Computed values

Formula	Space group	System	experimental value	Functional	Remark	Result
SnPt2S3Se3	Cm	atomically thin sheet, layer count 2	-	PBE+D3(BJ)	doubtful	VBM depth below vacuum 5.44 eV
baddeleyite (ZrO2)	-	zirconium-site niobium, doped with 12.5% niobium	-	DFT (PBE)	-	M_tot per cell 1 μB; maximum site-projected spin moment 0.395 μB
Si3Ge3N8	R-3m	-	-	PBEsol+D3	-	hole effective mass mh* harmonically averaged over directions 0.648 m₀
InAl2As2Sb	Cm	-	-	PET-OMat-S+D3(BJ) (machine-learned potential)	-	mean atomic volume 26.4 A^3/atom
beta-Ge3N4(0001) slab	P63/m	4.6 Å thick film	-	DFT (PBEsol)	-	mean nearest-neighbor separation 1.786 angstrom; film thickness t from the outermost nuclear positions 3.833 angstrom; minimum atomic pair distance r_min 1.729 angstrom
2H-TaS2	P63/mmc	atomically thin sheet, layer count 4	TaS2 (P63/mmc): work function = 5.6 eV	vdW-DF-cx	-	work function Φ 6.12 eV
NbTiN2	P3m1	C substituting for N (next to 1 Nb and 3 Ti), 25% C	-	r2SCAN meta-GGA	-	D(E) averaged from about 0.4 eV below to about 0.4 eV above EF 0.621 states/eV per atom
TiTaAl4	Imma	neutral Al vacancy (site 1 of 4), 24-atom cell, from the pure elements	-	DFT (PBEsol)	-	defect formation enthalpy ΔHf 2.20 eV
FeCu4Al5	P4/mmm	-	-	PET-OMat-S (machine-learned potential)	-	mean atomic volume 12.9 A^3/atom
Sn2SSe	Amm2	atomically thin sheet, layer count 2	-	DFT (PBEsol)	doubtful	VBM depth below vacuum 4.37 eV
Ca2AuAgSb4	P-4m2	-	-	r2SCAN meta-GGA	-	D(E) averaged from about 0.4 eV below to about 0.4 eV above EF 0.488 states/eV per atom
Al6PAs4Sb	P3m1	neutral P-on-Sb antisite, 48-atom cell	-	HSE06@PBE	-	calculated maximum gap around the Fermi energy 1.421 eV; calculated ε(lowest unoccupied) − ε(highest occupied) 1.421 eV